{"compound": "Na2SrPbCl6", "space_group": "R3", "system": "+2.25% shear deformation between [11-20] and [1-100]", "method": "DFT (PBEsol)", "calculated smallest direct gap [eV]": 4.296}
{"compound": "La2Si3", "space_group": "Imm2", "method": "rSCAN", "density of states within about 0.2 eV of the Fermi level [states/eV per atom]": 0.338}
{"compound": "Ag2CdI4", "space_group": "P-42m", "method": "DD-RSH-CAM", "calculated band gap [eV]": 3.87}
{"compound": "Sr4As2N", "space_group": "I4/mmm", "method": "PET-OMat-S (machine-learned potential)", "shear modulus (Hill average) [GPa]": 21.76, "Young's modulus (Hill average) [GPa]": 55.81, "elastic constant C11 [GPa]": 66.23, "elastic constant C12 [GPa]": 31.75, "elastic constant C13 [GPa]": 28.31, "elastic constant C33 [GPa]": 76.00}
{"compound": "Mg2Zn4S3Se3", "space_group": "P2/m", "system": "at the lattice parameters of Mg2Cd4S3Se3", "method": "DFT (PBEsol)", "calculated smallest direct gap [eV]": 0.279}
{"compound": "Sn3C", "space_group": "R-3m", "method": "DFT-LDA", "energy of formation [eV/atom]": 0.62}
{"compound": "MgPdGa", "space_group": "I4mm", "method": "HSE06 hybrid DFT", "remark": "doubtful: it includes the strain energy of another functional's geometry", "energy of formation [eV/atom]": -0.67}
{"compound": "Rb2YScS4", "space_group": "P-3m1", "system": "on the lattice of Cs2YScS4", "method": "GW (G0W0@r2SCAN)", "calculated smallest direct gap [eV]": 4.260}
{"compound": "FrAu2CuSe2", "space_group": "C2/m", "system": "+1% [010] uniaxial strain", "method": "r2SCAN meta-GGA", "longest distance from Fr to its first shell of neighbours [Å]": 4.627}
{"compound": "MoSeTe", "space_group": "P-3m1", "system": "at the lattice parameters of ZrSeTe", "method": "HSE06 hybrid DFT", "calculated band gap [eV]": 0.00}
{"compound": "CaCu2GeS4", "space_group": "I222", "method": "DFT (PBEsol)", "mean electron mass [m_e]": 0.22}
{"compound": "ordered GaP0.25Sb0.75", "space_group": "Amm2", "method": "PET-OMAD-S (machine-learned potential)", "energy of formation [eV/atom]": -0.15}
{"compound": "Sc2RuNi", "space_group": "Fm-3m", "method": "PET-OMat-S (machine-learned potential)", "longitudinal speed of sound in a polycrystal [km/s]": 5.473, "transverse speed of sound in a polycrystal [km/s]": 2.836, "elastic Debye temperature [K]": 373.4}
{"compound": "CuAu-ordered CuInS2", "space_group": "P-4m2", "method": "DFT-LDA", "volume [Å³/atom]": 20.1, "experiment": "CuInS2 (I-42d): volume 21.20 Å³/atom (diffraction)"}
{"compound": "Pb3S2BrCl", "space_group": "Cm", "method": "HSE06 hybrid DFT", "remark": "doubtful: it includes the strain energy of another functional's geometry", "energy of mixing from Pb3S2Br2 and Pb3S2Cl2 in the C2/m structure [meV/atom]": 0.957}
{"compound": "BeZn3S2Se2", "space_group": "Cmm2", "system": "+1% (001) biaxial strain", "method": "DFT (PBEsol)", "static permittivity": 9.3}
{"compound": "Au2MgSiSe2Te2", "space_group": "C2", "method": "DFT (PBEsol)", "volume [Å³/atom]": 26.2}
{"compound": "ZrSn2S3Se3", "space_group": "P3m1", "method": "EV93", "calculated smallest direct gap [eV]": 1.510}
{"compound": "Ti2TaGe6", "space_group": "C222", "method": "r2SCAN meta-GGA", "lattice constant a [Å]": 4.931, "lattice constant b [Å]": 8.525, "lattice constant c [Å]": 6.776, "density [g/cm³]": 8.307, "mean distance to the nearest neighbour [Å]": 2.658}
{"compound": "Au2Al2Se3Te", "space_group": "C2", "system": "at 2 GPa", "method": "r2SCAN meta-GGA", "lattice constant a [Å]": 12.44, "lattice constant b [Å]": 5.998, "lattice constant c [Å]": 5.984, "density [g/cm³]": 6.846, "mean distance to the nearest neighbour [Å]": 2.443, "shortest distance from Se to its first shell of neighbours [Å]": 2.378}
{"compound": "layered LiNbO2", "system": "+2.4% (11-20) biaxial strain", "method": "DFT (PBEsol)", "remark": "without LO-TO splitting", "top optical phonon [cm-1]": 686}
{"compound": "CdMg2SeTe2", "space_group": "C222", "system": "at the lattice parameters of CdMg2STe2", "method": "HSE06 hybrid DFT", "calculated smallest direct gap [eV]": 1.757}
{"compound": "In2AlP2As", "space_group": "Cm", "system": "at 0.5 GPa", "method": "TASK", "calculated smallest direct gap [eV]": 2.082}
{"compound": "BaPtSnGe2", "space_group": "I4mm", "method": "MACE-MPA-0 (machine-learned potential)", "shear modulus (Hill average) [GPa]": 28.82, "Young's modulus (Hill average) [GPa]": 75.75, "elastic constant C11 [GPa]": 108.2, "elastic constant C12 [GPa]": 49.77, "elastic constant C13 [GPa]": 47.54, "elastic constant C33 [GPa]": 105.6}